Q: What does DFT (r2SCAN) give for orthorhombic Bi4S2SeTe3 in Imm2?
A: The volume is 31.1 Å³ per atom.

Task: estimate the HSE06+D3(BJ) result for tetragonal Nb5Te2 in I4/mmm.
Answer: volume 19.3 Å³ per atom

Q: What does PET-MAD-S 1.6 (machine-learned potential) give for cubic AsPtS in P213?
A: The volume is 17.9 Å³ per atom.

Q: What does DFT (r2SCAN) give for orthorhombic Al3AsSb2 in Cmcm (+2.4% [001] uniaxial strain)?
A: The volume is 21.9 Å³ per atom.

Q: What does r2SCAN+rVV10 give for rhombohedral Br2Pb2Se in R-3m (-2.4% [1-100] uniaxial strain)?
A: The volume is 32.4 Å³ per atom.

Q: What does DFT (r2SCAN) give for Cu4ZnHgGe2S2Se6 in Cm (+3% biaxial strain in the (001) plane)?
A: The volume is 22.4 Å³ per atom.

Q: What does DFT-PBEsol give for orthorhombic BiCd2Cs4Mg2Sb3 in Fmm2 (at 1.5 gigapascals)?
A: The volume is 33.5 Å³ per atom.

Q: What does rSCAN give for tetragonal GaTi2Zn in P4/mmm (ε_biax = +2.4% in the (001) plane)?
A: The volume is 15.5 Å³ per atom.

Q: What does MACE-MPA-0 (machine-learned potential) give for PtPd5As in P4/mmm (+0.75% biaxial strain in the (001) plane)?
A: The volume is 16.2 Å³ per atom.

Experiment gives unstrained Ag (P63/mmc) a volume of 18.04 Å³/atom (diffraction).
Q: What does GFN1-xTB (tight binding) give for 4H-Ag in P63/mmc (-2% uniaxial strain along [11-20])?
A: The volume is 18.8 Å³ per atom.

Task: estimate the DFT-PBEsol result for tetragonal Fe2Mn5Ni7 in P4/mmm (ε_biax = +1.2% in the (001) plane).
Answer: volume 11.7 Å³ per atom

Task: estimate the DFT (r2SCAN) result for tetragonal La3Mg4Sr in P4/mmm.
Answer: volume 32.7 Å³ per atom

Task: estimate the DFT (r2SCAN) result for triclinic Bi2Ge2Te5 in P1.
Answer: volume 33.6 Å³ per atom

Q: What does DFT-PBEsol give for ZrSnSi4CGe5 in R3?
A: The volume is 19.5 Å³ per atom.

Q: What does DFT-PBEsol give for MnCo2Ge in Fm-3m (+0.8% biaxial strain in the (001) plane)?
A: The volume is 11.4 Å³ per atom.

Q: What does PET-OMAD-S+D3(BJ) (machine-learned potential) give for rhombohedral InScSe3 in R3m?
A: The volume is 24.5 Å³ per atom.

Task: estimate the LAK result for Sn5S2SeTe2 in I4mm.
Answer: volume 31.9 Å³ per atom

Q: What does MACE-MPA-0 (machine-learned potential) give for tetragonal Os3RuTa12 in I4/mmm?
A: The volume is 17.1 Å³ per atom.

Experimentally, Nd2O3 (P321) has a volume of 15.35 Å³/atom (diffraction).
Task: estimate the MACE-MPA-0 (machine-learned potential) result for A-Nd2O3.
Answer: volume 15.6 Å³ per atom

Task: estimate the DFT-PBEsol result for CaFe2Si2 in I4/mmm (-2% uniaxial strain along [001]).
Answer: volume 14.8 Å³ per atom

Task: estimate the PET-MAD-S 1.6 (machine-learned potential) result for rhombohedral Al2As5In6Sb3 in R3m.
Answer: volume 29.4 Å³ per atom

Q: What does DFT (r2SCAN) give for orthorhombic CuMgRhZn in Pmmm?
A: The volume is 13.7 Å³ per atom.

Task: estimate the DFT (r2SCAN) result for hexagonal AlC2TaW2 in P63/mmc.
Answer: volume 12.6 Å³ per atom

Q: What does PET-OMat-S (machine-learned potential) give for orthorhombic Co5In6Ni in Cmmm?
A: The volume is 15.3 Å³ per atom.